Ti2CrSn4 (Cmce)
functional: r²SCAN
largest atomic moment: 3.65 μB
magnetisation: 0.00 T
size of the spin polarisation at Fermi level: 0.00 %
lead of parallel spins over the best other order: -191 meV per magnetic atom

F8O17P6Zr3 (P2_1/m, No. 11)
functional: r2SCAN+rVV10
net magnetic moment: 0.0 μB per atom

Cr4LuSi2 (Pnnm, No. 58)
functional: r²SCAN
formation energy: -0.3 eV per atom

DyFe3Co2 (P6/mmm), compare: mixture
functional: DFT-LDA
remark: 4f moments left out
largest moment on an atom in LDA: 1.61 μB

AsKMn (P4/nmm, No. 129)
functional: r²SCAN
volume: 25 Å³ per atom

As3Co2Ta (Pmn2_1, No. 31)
functional: r2SCAN+rVV10
remark: the magnetic order is undecided
net magnetic moment: 0.1 μB per atom

ordered GeTe0.5S0.5 (Pmc2_1, No. 26)
functional: r2SCAN+rVV10
volume: 25 Å³ per atom

LaN5Sr3W (P2_1/c, No. 14)
functional: r²SCAN
formation energy: -1.2 eV per atom

Zn3MoO6 (P3)
functional: r²SCAN
volume: 17 Å³ per atom

ordered Ge0.75Si0.25 (R-3, No. 148)
functional: r²SCAN
density: 5.02 g/cm³
energy above competing phases: 180 meV/atom
cohesive energy: 3.90 eV/atom
states at Fermi level: 0.09 per eV per atom

MoN6W2 (P-62m, No. 189)
functional: r²SCAN
shear modulus: 233 GPa
Young's modulus: 577 GPa

clinoenstatite-type GeMgO3
functional: DD-RSH-CAM with spin-orbit coupling
computed band gap: 6.6 eV
experimental value: GeMgO3 (Pbca): optical gap 5.68 eV (polycrystal, 295 K, diffuse reflectance)

LiNi2B2 (P4/mbm)
functional: GGA-PBEsol
volume: 8 Å³ per atom

MgN2Th (P3m1, No. 156)
functional: r²SCAN
computed band gap: 2.6 eV

Sc4MgSi2 (P-1)
functional: r²SCAN
remark: the magnetic order is undecided
largest atomic moment: 0.23 μB
magnetisation: 0.00 T
size of the spin polarisation at Fermi level: 0.00 %
lead of parallel spins over the best other order: -1 meV per magnetic atom

CuGaGeP3 (P-1)
functional: r2SCAN+rVV10
formation energy: -0.2 eV per atom

AgBaFeLaO5 (P4/nmm, No. 129)
functional: r2SCAN+U
formation energy: -2.3 eV per atom

Al4Cr4NbV3 (P-3m1, No. 164), (11-20)-oriented surface
functional: GGA-PBEsol
work function: 4.6 eV

Al3C3Tm (P6_3/mmc, No. 194)
functional: r²SCAN
remark: 4f levels left out
computed band gap: 0.3 eV

BeCuGaSe3 (Cm, No. 8)
functional: HSE
computed least direct gap: 1.79 eV

F6FeMo (P2/c, No. 13)
functional: r2SCAN+U
largest atomic moment: 4.07 μB
magnetisation: 0.00 T
lead of parallel spins over the best other order: -81 meV per magnetic atom

AgAsO3 (C2/c)
functional: r²SCAN
bulk modulus: 49 GPa

Pt3Sn2Zn5 (I-43m, No. 217)
functional: r²SCAN
volume: 18 Å³ per atom

Bi10CoLa10Pd (P-4, No. 81), double counting: fixed, bands: r2scan, kelvin: 600
functional: r2SCAN+DMFT at 600 K with a fixed double counting
magnetic ions' share of the states at the poorer edge of the gap by DMFT, taken as 0 if there is no gap or a wide band sets it: 0.00 %

BaLaMnF7 (P21/c)
functional: HSE
computed least direct gap: 6.20 eV
density: 5.18 g/cm³

GaN6Ta3 (C2, No. 5)
functional: r²SCAN
volume: 12 Å³ per atom

MgGaAt5 (P-1)
functional: r2SCAN+rVV10
volume: 41 Å³ per atom

Nb2O9V4 (P3c1, No. 158)
functional: r²SCAN
gain of the lowest order found, collinear or not, over the try's own: 0.0 meV per magnetic atom
gain of a non-collinear order with the crystal held: 0.0 meV per magnetic atom
gain of a non-collinear order over the lowest collinear one: 0.0 meV per magnetic atom
gain of a non-coplanar order over the lowest flat or collinear one: 0.0 meV per magnetic atom
lead of the lowest order, collinear or not, over parallel spins: 234 meV per magnetic atom
magnetisation with spins free to turn: 0.00 T

In2O6RuSr (P2_1/c, No. 14)
functional: r²SCAN
density: 6.80 g/cm³
energy above competing phases: 58 meV/atom
cohesive energy: 4.89 eV/atom
states at Fermi level: 0.10 per eV per atom

Fe5LaP3 (Pnma, No. 62), (102)-oriented surface
functional: r²SCAN
surface energy: 1.3 J/m²

Al2Se4Zn (Imma, No. 74)
functional: r²SCAN
electronic permittivity by r2SCAN: 10.81

Cl3O3PSn (P-1, No. 2)
functional: r²SCAN
volume: 26 Å³ per atom